Rb3Co(NO3)Cl4 (Pnma): calculated and measured properties

### Volume
| source | value | notes |
|---|---|---|
| r2SCAN+U | 24.71 Å³/atom | calculated |
| expt. | 24.33 Å³/atom | 173 K, diffraction |